DFT results

HfZrO4 (I-4m2) was studied in DFT-PBE, where its shear modulus (Hill average) equals 41.99 GPa, its Young's modulus (Hill average) equals 116.9 GPa, its elastic constant C11 equals 330.4 GPa, its elastic constant C12 equals 104.2 GPa and its elastic constant C13 equals 138.5 GPa.
Au3Ag3Sn2 (Pmm2) was studied in MACE-MPA-0 (machine-learned potential), where its shear modulus (Hill average) equals 12.84 GPa, its Young's modulus (Hill average) equals 36.47 GPa, its Poisson's ratio (Hill average) equals 0.420, its longitudinal speed of sound in a polycrystal equals 2.755 km/s, its transverse speed of sound in a polycrystal equals 1.025 km/s and its elastic Debye temperature equals 128.6 K.
NaCl-type MgSe was studied in PET-OMat-S (machine-learned potential), where its shear modulus (Hill average) equals 42.01 GPa, its Young's modulus (Hill average) equals 103.1 GPa, its elastic constant C11 equals 118.0 GPa, its elastic constant C12 equals 35.46 GPa, its elastic constant C44 equals 42.51 GPa and its Poisson's ratio (Hill average) equals 0.227.
Li4Au2CdSn (R3m) was studied in MACE-MPA-0 (machine-learned potential), where its shear modulus (Hill average) equals 19.98 GPa, its Young's modulus (Hill average) equals 53.08 GPa, its elastic constant C11 equals 94.76 GPa, its elastic constant C12 equals 37.05 GPa, its elastic constant C13 equals 24.43 GPa and its elastic constant C33 equals 102.5 GPa.
Within SevenNet-0 (machine-learned potential), Cu4AlSi (P-6m2) is found to have a shear modulus (Hill average) of 11.20 GPa, a Young's modulus (Hill average) of 32.65 GPa, an elastic constant C11 of 180.0 GPa, an elastic constant C12 of 139.1 GPa, an elastic constant C13 of 87.49 GPa and an elastic constant C33 of 186.3 GPa.
Within MACE-MPA-0 (machine-learned potential), Ti4VCN4 (R3m) is found to have a shear modulus (Hill average) of 157.7 GPa, a Young's modulus (Hill average) of 390.6 GPa, an elastic constant C11 of 441.7 GPa, an elastic constant C12 of 131.4 GPa, an elastic constant C13 of 163.7 GPa and an elastic constant C33 of 442.6 GPa.
HfW5N6 (P-6m2) was studied in PET-OMat-S (machine-learned potential), where its shear modulus (Hill average) equals 136.0 GPa, its Young's modulus (Hill average) equals 361.3 GPa, its elastic constant C11 equals 519.7 GPa, its elastic constant C12 equals 254.4 GPa, its elastic constant C13 equals 281.2 GPa and its elastic constant C33 equals 483.3 GPa.
ScIn3O6 (R3) was studied in SevenNet-l3i5 (machine-learned potential), where its shear modulus (Hill average) equals 61.17 GPa, its Young's modulus (Hill average) equals 162.3 GPa, its elastic constant C11 equals 259.6 GPa, its elastic constant C12 equals 136.4 GPa, its elastic constant C13 equals 105.7 GPa and its elastic constant C33 equals 205.5 GPa.
Within PET-MAD-S 1.6 (machine-learned potential), YScN2 (C2/m) is found to have a shear modulus (Hill average) of 132.7 GPa, a Young's modulus (Hill average) of 311.4 GPa, a Poisson's ratio (Hill average) of 0.173, a longitudinal speed of sound in a polycrystal of 8.090 km/s, a transverse speed of sound in a polycrystal of 5.085 km/s and an elastic Debye temperature of 707.1 K.
Within EAM (force field), Fe3Pt5 (Pm) is found to have a shear modulus (Hill average) of 62.28 GPa, a Young's modulus (Hill average) of 170.7 GPa, a Poisson's ratio (Hill average) of 0.370, a longitudinal speed of sound in a polycrystal of 4.133 km/s, a transverse speed of sound in a polycrystal of 1.878 km/s and an elastic Debye temperature of 265.1 K.
Ge3Si (P-4m2) was studied in PET-OMAD-S (machine-learned potential), where its shear modulus (Hill average) equals 42.72 GPa, its Young's modulus (Hill average) equals 106.5 GPa, its elastic constant C11 equals 134.6 GPa, its elastic constant C12 equals 26.77 GPa, its elastic constant C13 equals 49.32 GPa and its elastic constant C33 equals 110.4 GPa.
HfCrSb2 (P-3m1) was studied in SevenNet-l3i5 (machine-learned potential) (remark: not the ground state), where its shear modulus (Hill average) equals 30.85 GPa, its Young's modulus (Hill average) equals 79.61 GPa, its elastic constant C11 equals 93.29 GPa, its elastic constant C12 equals 54.68 GPa, its elastic constant C13 equals 49.81 GPa and its elastic constant C33 equals 78.15 GPa.
open-framework Si (Si24) (Cmcm) was studied in DFT-PBEsol (remark: doubtful), where its shear modulus (Hill average) equals 46.38 GPa, its Young's modulus (Hill average) equals 117.0 GPa, its Poisson's ratio (Hill average) equals 0.261, its Vickers hardness (empirical estimate) equals 7.004 GPa, its longitudinal speed of sound in a polycrystal equals 8.144 km/s and its transverse speed of sound in a polycrystal equals 4.631 km/s. As measured, Si (Fd-3m) has a shear modulus of 63.7 GPa (300 K), a Young's modulus of 160 GPa (300 K, nominal value), a Knoop hardness of 1100 kgf/mm² (298 K) and a longitudinal speed of sound of 8.43 km/s (approximate). As measured, Si (cubic, Fd-3m) has a transverse speed of sound of 5.3 km/s. As measured, Si (diamond cubic, Fd-3m) has a Poisson's ratio of 0.28 (300 K, (100) orientation).
In3Ga3As4Sb2 (Cm) was studied in PET-MAD-S 1.6+D3(BJ) (machine-learned potential), where its shear modulus (Hill average) equals 29.59 GPa, its Young's modulus (Hill average) equals 75.49 GPa, its Poisson's ratio (Hill average) equals 0.276, its Vickers hardness (empirical estimate) equals 4.468 GPa, its longitudinal speed of sound in a polycrystal equals 4.132 km/s and its transverse speed of sound in a polycrystal equals 2.300 km/s.
BaSrZr2O6 (Amm2) was studied in rigid-ion Morse (force field) (remark: doubtful), where its shear modulus (Hill average) equals 101.7 GPa, its Young's modulus (Hill average) equals 256.8 GPa, its Poisson's ratio (Hill average) equals 0.263, its longitudinal speed of sound in a polycrystal equals 7.428 km/s, its transverse speed of sound in a polycrystal equals 4.210 km/s and its elastic Debye temperature equals 570.6 K.
MnSe (Fm-3m) (under an applied pressure of 3 GPa) was studied in SevenNet-0 (machine-learned potential), where its shear modulus (Hill average) equals 41.68 GPa, its Young's modulus (Hill average) equals 105.6 GPa, its elastic constant C11 equals 136.1 GPa, its elastic constant C12 equals 45.24 GPa, its elastic constant C44 equals 39.35 GPa and its Poisson's ratio (Hill average) equals 0.267.
Within vdW-DF, rhombohedral KNbO3 (R3m) is found to have a shear modulus (Hill average) of 55.63 GPa, a Young's modulus (Hill average) of 140.8 GPa, a Poisson's ratio (Hill average) of 0.266, a longitudinal speed of sound in a polycrystal of 6.346 km/s, a transverse speed of sound in a polycrystal of 3.586 km/s and an elastic Debye temperature of 494.8 K.
SnSiO4 (P-3m1) was studied in SevenNet-0 (machine-learned potential), where its shear modulus (Hill average) equals 25.89 GPa, its Young's modulus (Hill average) equals 71.43 GPa, its elastic constant C11 equals 127.9 GPa, its elastic constant C12 equals 74.13 GPa, its elastic constant C13 equals 75.01 GPa and its elastic constant C33 equals 205.1 GPa.
Within PET-OMat-S (machine-learned potential), ZrSiGe2 (Amm2) is found to have a shear modulus (Hill average) of 38.36 GPa, a Young's modulus (Hill average) of 99.86 GPa, a Poisson's ratio (Hill average) of 0.301, a longitudinal speed of sound in a polycrystal of 5.083 km/s, a transverse speed of sound in a polycrystal of 2.710 km/s and an elastic Debye temperature of 326.6 K.
Within PET-OMAD-S (machine-learned potential), Ag6SiSb (Pmm2) is found to have a shear modulus (Hill average) of 20.08 GPa and a Young's modulus (Hill average) of 56.37 GPa.
Within PET-OMat-S+D3(BJ) (machine-learned potential), InS (P63/mmc) (under an applied pressure of 2 GPa) is found to have a shear modulus (Hill average) of 22.38 GPa, a Young's modulus (Hill average) of 57.69 GPa, an elastic constant C11 of 90.59 GPa, an elastic constant C12 of 29.24 GPa, an elastic constant C13 of 24.16 GPa and an elastic constant C33 of 75.71 GPa.
HfPtSi (Pnma) was studied in PET-MAD-S 1.6 (machine-learned potential), where its shear modulus (Hill average) equals 84.83 GPa and its Young's modulus (Hill average) equals 219.5 GPa.
Within PET-OMAD-S (machine-learned potential), La2Sc2SnSi (I4mm) is found to have a shear modulus (Hill average) of 24.59 GPa, a Young's modulus (Hill average) of 65.03 GPa, an elastic constant C11 of 134.3 GPa, an elastic constant C12 of 2.79 GPa, an elastic constant C13 of 38.90 GPa and an elastic constant C33 of 122.8 GPa.
Within DFT-PBEsol, CdSnSSe (R3m) is found to have a shear modulus (Hill average) of 24.77 GPa, a Young's modulus (Hill average) of 66.05 GPa, an elastic constant C11 of 101.9 GPa, an elastic constant C12 of 51.20 GPa, an elastic constant C13 of 51.05 GPa and an elastic constant C33 of 85.47 GPa.
Within MACE-MPA-0 (machine-learned potential), Mn2GaAl2Ge (P4mm) is found to have a shear modulus (Hill average) of 45.78 GPa, a Young's modulus (Hill average) of 118.4 GPa, an elastic constant C11 of 145.5 GPa, an elastic constant C12 of 49.11 GPa, an elastic constant C13 of 66.93 GPa and an elastic constant C33 of 229.3 GPa.
Within DFT-PBE, InBSb2 (P-4m2) is found to have a shear modulus (Hill average) of 25.84 GPa, a Young's modulus (Hill average) of 67.03 GPa, an elastic constant C11 of 82.51 GPa, an elastic constant C12 of 38.65 GPa, an elastic constant C13 of 39.34 GPa and an elastic constant C33 of 97.56 GPa.
Cs2FBr (P4/mbm) was studied in SevenNet-0 (machine-learned potential), where its shear modulus (Hill average) equals 6.57 GPa, its Young's modulus (Hill average) equals 17.04 GPa, its elastic constant C11 equals 20.28 GPa, its elastic constant C12 equals 10.28 GPa, its elastic constant C13 equals 8.22 GPa and its elastic constant C33 equals 34.23 GPa.
Within PET-MAD-S 1.6 (machine-learned potential), rutile HfO2 (P42/mnm) is found to have a shear modulus (Hill average) of 108.7 GPa, a Young's modulus (Hill average) of 280.5 GPa, an elastic constant C11 of 283.4 GPa, an elastic constant C12 of 192.5 GPa, an elastic constant C13 of 155.9 GPa and an elastic constant C33 of 461.3 GPa. Experimentally, HfO2 (P21/c) has a shear modulus of 109.2 GPa (powder, sonic resonance at room temperature). Experimentally, HfO2 (monoclinic, P21/c) has a Young's modulus of 246 GPa (ceramic, 298 K).
CaPbHf2O6 (P4/mmm) was studied in DFT-PBEsol, where its shear modulus (Hill average) equals 83.73 GPa, its Young's modulus (Hill average) equals 217.3 GPa, its elastic constant C11 equals 371.5 GPa, its elastic constant C12 equals 82.46 GPa and its elastic constant C13 equals 82.51 GPa.
rock salt HfN (Fm-3m) (using the ScN cell parameters) was studied in PET-MAD-S 1.6 (machine-learned potential), where its shear modulus (Hill average) equals 139.3 GPa, its Young's modulus (Hill average) equals 357.1 GPa, its elastic constant C11 equals 626.6 GPa, its elastic constant C12 equals 95.25 GPa, its elastic constant C44 equals 87.66 GPa and its Poisson's ratio (Hill average) equals 0.281. Measurements on unstrained HfN (Fm-3m) find a C12 of 119 GPa (295 K, neutron scattering) and a C44 of 150 GPa (295 K, neutron scattering). Measurements on unstrained HfN (cubic, Fm-3m) find a shear modulus of 202 GPa and a Poisson's ratio of 0.25. Measurements on unstrained HfN (rock salt, Fm-3m) find a Young's modulus of 411 GPa and a C11 of 679 GPa.
TiTaCSi (R3m) was studied in MACE-MPA-0 (machine-learned potential), where its shear modulus (Hill average) equals 60.47 GPa, its Young's modulus (Hill average) equals 161.7 GPa, its elastic constant C11 equals 291.1 GPa, its elastic constant C12 equals 137.0 GPa, its elastic constant C13 equals 121.0 GPa and its elastic constant C33 equals 190.9 GPa.
In5SbAs4 (R3m) was studied in MACE-MPA-0 (machine-learned potential), where its shear modulus (Hill average) equals 18.72 GPa, its Young's modulus (Hill average) equals 49.71 GPa, its elastic constant C11 equals 79.04 GPa, its elastic constant C12 equals 35.08 GPa, its elastic constant C13 equals 30.09 GPa and its elastic constant C33 equals 85.00 GPa.